| Crystal | Space group | System | Method | Volume [Å³ per atom] | expt. |
|---|---|---|---|---|---|
| silver gold sulfide (AgAuS2) | C2/m | -1% uniaxial strain along [100] | HSE06+D3(BJ) | 19.6 | - |
| C54 TiSi2 | Fddd | - | r²SCAN+rVV10 | 13.9 | volume = 14.14 Å³/atom (diffraction) |
| MgTiPdIn intermetallic | P4mm | - | LAK | 19.0 | - |
| calcium tin selenide (CaSnSe3) | Pnma | - | PBEsol | 25.3 | - |
| SrH2CaO2BrCl | Cm | - | PBEsol | 18.0 | - |
| SnSc4S7 | P-3m1 | - | LDA | 20.3 | - |
| N1 O2 | Im-3 | at 3 GPa | PET-MAD-S 1.6+D3(BJ) (machine-learned potential) | 11.0 | N1 O2 (Im-3) at ambient pressure: volume = 12.94 Å³/atom (100 K, diffraction) |
| η-AuSn4 | Ccce | +0.8% biaxial strain in the (001) plane | MACE-MPA-0 (machine-learned potential) | 26.4 | unstrained AuSn4 (Aea2): volume = 24.84 Å³/atom (diffraction) |
| tantalum sulfide (TaS2) | R-3m | -0.8% uniaxial strain along [1-100] | rVV10 | 20.2 | unstrained TaS2 (Fmm2): volume = 35.06 Å³/atom (diffraction) |
| Hf2NiGa3 intermetallic | R-3m | - | HSE12s | 15.9 | - |
| Li2CaOTe | P4/mmm | - | r²SCAN+D4 | 17.3 | - |
| Mg3Sn3S4Se2 | P3m1 | - | PET-OMat-S (machine-learned potential) | 22.2 | - |
| Ti3In2Al intermetallic | P4/mmm | - | MACE-MPA-0 (machine-learned potential) | 18.1 | - |
| MgRhCuIn intermetallic | Pmmm | - | PBEsol | 15.5 | - |
| TaW2Mo intermetallic | Immm | at 4 GPa | r²SCAN | 16.0 | - |
| PbHgS2 | P3m1 | - | HSE06 | 30.5 | - |